{"formula": "YInSbAsO8", "sg": "I-4m2, #119", "xc": "HISS", "theoretical lowest direct bandgap [eV]": 4.601}
{"formula": "CdZn3S3Se", "sg": "R3m", "xc": "vdW-DF-cx", "theoretical lowest direct bandgap [eV]": 1.329}
{"formula": "AsOF", "sg": "Pna2_1, #33", "xc": "evGW0@PBEsol", "theoretical lowest direct bandgap [eV]": 6.962}
{"formula": "Ge3Si", "sg": "P-4m2, #115", "case": "2 GPa", "xc": "HSE06", "theoretical lowest direct bandgap [eV]": 1.224}
{"formula": "MgZnO2", "sg": "P-6m2, #187", "case": "ε_biax = +3% in the (10-10) plane, all other strains zero", "xc": "HSE06", "theoretical lowest direct bandgap [eV]": 3.343, "experimental value": "MgZnO2 (alloy, P63mc): band gap = 4.5 eV (film)"}
{"formula": "Al3Ga2PAs4", "sg": "Imm2, #44", "case": "1 GPa", "xc": "HSE06", "theoretical lowest direct bandgap [eV]": 2.086}
{"formula": "Ga3AlN2P2", "sg": "Cm, #8", "xc": "r2SCAN", "theoretical lowest direct bandgap [eV]": 0.553}
{"formula": "Ca2SnO4", "sg": "Pbam, #55", "case": "biaxially strained by -1.5% in the (001) plane", "xc": "HISS", "theoretical lowest direct bandgap [eV]": 5.729, "strain energy [meV per atom]": 5.264, "average of the two in-plane principal stresses (tension taken as positive) [GPa]": -4.451, "experimental value": "unstrained Ca2SnO4 (Pbam): band gap = 5.05 eV"}
{"formula": "InGaN2", "sg": "I-42d, #122", "case": "biaxially strained by -0.5% in the (001) plane", "xc": "r²SCAN0", "theoretical lowest direct bandgap [eV]": 2.431, "experimental value": "In0.5Ga0.5N (alloy, wurtzite, P63mc): band gap = 1.75 eV (film, 295 K, optical absorption)"}
{"formula": "Sn2Ge3S2Te3", "sg": "Cm, #8", "xc": "HSE06", "theoretical lowest direct bandgap [eV]": 0.817}
{"formula": "NaLiAgP", "sg": "F-43m, #216", "xc": "PBEsol+D3(BJ)", "remark": "doubtful: the gap is so narrow that the bands may be crossed or inverted", "theoretical lowest direct bandgap [eV]": 0.097}
{"formula": "Ge2BiSbSe5", "sg": "Cm, #8", "case": "under uniaxial strain of -1% in the [100] direction", "xc": "evGW@r²SCAN", "theoretical lowest direct bandgap [eV]": 0.429}